Formula & Symmetry & System & Method & Remark & Result & expt. \\
\hline
CuScRa2O4 & P4/mmm & Ti_Sc center, 1 in 4 & r²SCAN & - & lattice constant a 4.180 Å; lattice constant c 7.915 Å; mean distance from the doped site to its 6 nearest neighbours 2.020 Å; change in volume per atom -1.840 % & - \\
U2O2Te & I4/mmm & - & HISS & doubtful & theoretical band gap 0.00 eV & - \\
Sn4Au & I4_1/a & - & MACE-MPA-0 (machine-learned potential) & - & volume 26.6 Å³/atom & Sn4Au (Aea2): volume 24.84 Å³/atom (diffraction) \\
MgPtAl & Pnma & neutral Al interstitial, 24-atom cell, from the pure elements & vdW-DF-cx & doubtful: it includes the strain energy of another functional's geometry & defect formation energy 2.16 eV & - \\